DFT results

At the PBEsol level, otavite (cadmium(II) carbonate) (space group R-3c) shows an average volume per atom of 11.5 Å^3/atom. In experiments on CdCO3 (R-3c), the volume is 11.39 Å³/atom (diffraction).